1. Sc2GaN3 (P4/mmm), on the lattice of Sc2AlN3: r2SCAN B0 243 GPa
2. Ta3AlC2 (P63/mmc), +1.2% biaxial strain in the (0001) plane: r2SCAN mean atomic volume 13.4 Å³ per atom [experimental value: unstrained Ta3AlC2 (P63/mmc): volume = 13.18 Å³/atom (293 K, diffraction)]